Sn2Ag2Ba (I4/mmm), -1.5% (100) biaxial strain
functional: r²SCAN
cell volume per atom: 26.5 Å³/atom
measured: unstrained Sn2Ag2Ba (I4/mmm): volume 26.26 Å³/atom (diffraction)

Ge5Se6 (C2/m)
functional: HSE
enthalpy of formation: -0.13 eV per atom

CuAlCo (I4mm)
functional: MACE-MPA-0 (machine-learned potential)
lowest optical-branch frequency at the BZ center (negative for an imaginary mode): 178.0 cm-1

Ni3Rh2 (Immm), -1.5% (100) biaxial strain
functional: r²SCAN
remark: doubtful: two programs disagree under PBEsol
avg. in-plane stress (+ = tension): -6.746 GPa

Cd2HgS2Se (R3m)
functional: DFT-LDA
remark: without LO-TO splitting
ω_max(Γ): 289 cm-1

PtZrS3Te (P3m1)
functional: r2SCAN+rVV10
lowest optical-branch frequency at the BZ center (negative for an imaginary mode): 23.37 cm-1

Dy4Ni4BiSb3 (P-43m)
functional: PET-OMat-S (machine-learned potential)
polycrystalline P-wave velocity: 4.256 km/s
speed of sound (shear waves, polycrystal): 2.515 km/s
Debye characteristic temperature from elastic data: 297.8 K

OsAu5 (Cmmm)
functional: GGA-PBEsol
B_0: 202 GPa

Ni5Hf (Cmmm), -1.5% (100) biaxial strain
functional: PET-OMAD-S (machine-learned potential)
lowest optical-branch frequency at the BZ center (negative for an imaginary mode): 124.8 cm-1

Hg3ZnCa4As4 (P1)
functional: PET-MAD-S 1.6+D3(BJ) (machine-learned potential)
cell volume per atom: 24.3 Å³/atom

Pb3Mg2S3Se2 (R-3m), -1% (10-10) biaxial strain
functional: rev-vdW-DF2
calculated lowest direct bandgap: 0.793 eV

ZrBaO3 (I4/mcm), shear strain of +3% between the [110] and [001] directions
functional: r²SCAN
lowest optical-branch frequency at the BZ center (negative for an imaginary mode): 37.48 cm-1
average ε_∞: 4.490
directionally averaged long-wavelength refractive index: 2.119
measured: unstrained ZrBaO3 (Pm-3m): electronic permittivity 4

CuAg3 (Pm-3m)
functional: vdW-DF3-opt1
cell volume per atom: 15.6 Å³/atom

PdCs2F6 (P-3m1), under 20 GPa pressure
functional: r2SCANh
calculated E_g: 3.72 eV

AlZn2Ca (R-3m), at the lattice parameters of CaCu2Al
functional: HSE12
calculated E_g: 0.00 eV

CsHF (C2/m), under 4.5 GPa pressure
functional: GGA-PBEsol
lowest optical-branch frequency at the BZ center (negative for an imaginary mode): 34.68 cm-1
average ε_∞: 2.642
directionally averaged long-wavelength refractive index: 1.625